[DFT-LDA] trigonal Mg4SnSiO8 in P3m1, [1-100] axis strained uniaxially by -1%: theoretical band gap = 3.00 eV
[DD-PBE0] SrCdH4F8 in F222: theoretical band gap = 11.30 eV
[DFT-LDA] trigonal Rh2In3 in P-3m1: theoretical band gap = 0.00 eV
[rev-vdW-DF2] tetragonal Na2La2SbCl5 in I4/mmm (remark: doubtful: the gap is so narrow that the bands may be crossed or inverted): theoretical band gap = 0.13 eV
[r2SCAN meta-GGA] In2Ga3As5 in Imm2, +1% biaxial strain in the (001) plane: theoretical band gap = 0.35 eV; vs lab value: Ga0.6In0.4As (alloy, F-43m): band gap 0.9 eV (polycrystal, direct, n-type, extrapolated to 0 K, optical absorption)
[SCAN] TaP in Fm-3m: theoretical band gap = 0.00 eV; vs lab value: TaP (I41md): band gap 0 eV (metallic, no gap)
[r2SCAN meta-GGA] rhombohedral Li2TaBiSe6 in R-3: theoretical band gap = 0.00 eV
[EV93] Ti3Co2PtSi3 in Cm: theoretical band gap = 0.00 eV
[HSE06 hybrid DFT] tetragonal Nb8Ti in I4/mmm: theoretical band gap = 0.00 eV
[DD-PBE0] triclinic CaTiSiGeO7 in P1, constrained to the CaZrSiGeO7 lattice: theoretical band gap = 5.14 eV
[DFT (PBEsol)] Ge3Si13 in R3m, on the lattice of Sn3Si13: theoretical band gap = 0.55 eV
[B3LYP] rhombohedral LuScO3 in R3m: theoretical band gap = 4.93 eV
[OFR2] tetragonal VMnPd6 in P4/mmm, at p = 10 GPa: theoretical band gap = 0.00 eV
[SCAN] cubic TaTiW2 in Fm-3m: theoretical band gap = 0.00 eV
[DD-RSH-CAM] rhombohedral CsRb2Ag3As2 in R-3m: theoretical band gap = 2.28 eV
[M06-SX] rhombohedral CaWO4 in R-3m, constrained to the CaUO4 lattice: theoretical band gap = 2.87 eV
[HSE06+D3(BJ)] C6H6O7 in P212121, at 0.5 GPa: theoretical band gap = 6.26 eV
[BEEF-vdW] tetragonal HfPdCo in I4mm: theoretical band gap = 0.00 eV
[HSEsol] monoclinic Ti5Co2 in C2/c, at p = 15 GPa: theoretical band gap = 0.00 eV
[DFT (PBEsol)] Cu2InAlS2Se2 in P1, at 4.5 GPa: theoretical band gap = 0.73 eV
[r²SCAN0] trigonal CdZn2Se2Te in P3m1, constrained to the MgZn2Se2Te lattice: theoretical band gap = 1.77 eV
[PBEsol+D3(BJ)] C15H15N3O2 in P-1, at 1 GPa: theoretical band gap = 1.27 eV
[evGW@r²SCAN] rhombohedral PbBi2S4 in R-3m, -1% biaxial strain parallel to (0001): theoretical band gap = 1.32 eV
[HSE06@PBE] tetragonal K2PtBr6 in P4/mnc: theoretical band gap = 2.38 eV
[r²SCAN+rVV10] orthorhombic TaMoW6 in Cmmm: theoretical band gap = 0.00 eV
[HSEsol] BaCaTi2O6 in Cm, on the lattice of BaSrTi2O6: theoretical band gap = 3.57 eV
[DFT (PBEsol)] SnGeSi4C4 in Cm, at 12 GPa: theoretical band gap = 0.00 eV
[HSE06 hybrid DFT] monoclinic Ni2AgS4 in P2/m, (001)-plane biaxial strain: -2.4%, cell clamped out of plane: theoretical band gap = 0.00 eV
[HSE12s] Os3Pd4 in C2/m, on the lattice of Fe3Pd4: theoretical band gap = 0.00 eV
[optPBE-vdW] rhombohedral AuCuO2 in R-3m: theoretical band gap = 0.00 eV
[OFR2] CaZnGe in P63/mmc: theoretical band gap = 0.00 eV
[HSE06 hybrid DFT] tetragonal NbRu4Al3 in I4/mmm: theoretical band gap = 0.00 eV